Simulation summary

With LDA, we obtain for tetragonal As1 Ga3 P2 (I4̄m2, no. 119) an elastic constant C33 of 133.3 GPa, an elastic constant C44 of 66.20 GPa, a Poisson's ratio (Hill average) of 0.244, a Vickers hardness (empirical estimate) of 7.888 GPa, a longitudinal speed of sound in a polycrystal of 5.737 km/s and a transverse speed of sound in a polycrystal of 3.337 km/s. With PBE+D3, we obtain for defect chalcopyrite CdGa₂Te₄ (I4̄, no. 82) an elastic constant C33 of 43.40 GPa, an elastic constant C44 of 23.02 GPa, a Poisson's ratio (Hill average) of 0.266, a longitudinal speed of sound in a polycrystal of 2.980 km/s, a transverse speed of sound in a polycrystal of 1.682 km/s and an elastic Debye temperature of 174.5 K. With optB88-vdW, we obtain for 1T-HfSe2 (P-3m1) an elastic constant C33 of 44.98 GPa and an elastic constant C44 of 12.11 GPa. When Al2O3 (R-3c) is measured, the C33 is 501 GPa (corundum, 298 K) and the C44 is 146.8 GPa (corundum, 298 K). Calculations on alpha-Al₂O₃ with r²SCAN yield an elastic constant C33 of 504.8 GPa and an elastic constant C44 of 150.0 GPa. In the lab, GaN (P63mc) shows a C33 of 379 GPa (wurtzite), a C44 of 105 GPa (wurtzite), a Poisson's ratio of 0.23 (biaxial strain, survey of literature data, x-ray lattice strain), a microindentation hardness of 12 GPa (300 K), a longitudinal speed of sound of 7.799 km/s (single crystal, average of measured single-crystal elastic constants) and a transverse speed of sound of 4.44 km/s (from the single-crystal elastic constants). Calculations on wurtzite GaN (P63mc) with GGA-PBEsol yield an elastic constant C33 of 381.5 GPa, an elastic constant C44 of 91.08 GPa, a Poisson's ratio (Hill average) of 0.262, a Vickers hardness (empirical estimate) of 16.12 GPa, a longitudinal speed of sound in a polycrystal of 7.359 km/s and a transverse speed of sound in a polycrystal of 4.180 km/s. With LDA, we obtain for InGaSe2 (P63mc) an elastic constant C33 of 55.13 GPa, an elastic constant C44 of 11.00 GPa and a Poisson's ratio (Hill average) of 0.290. Calculations on SnSiC2 (R3m) with PBE+D3 yield an elastic constant C33 of 353.5 GPa, an elastic constant C44 of 62.83 GPa, a Poisson's ratio (Hill average) of 0.211, a longitudinal speed of sound in a polycrystal of 7.119 km/s, a transverse speed of sound in a polycrystal of 4.306 km/s and an elastic Debye temperature of 589.5 K. Calculations on rhombohedral Na2 Nb1 O6 Ta1 (R3, no. 146) with GGA-PBEsol yield an elastic constant C33 of 220.6 GPa and an elastic constant C44 of 51.82 GPa.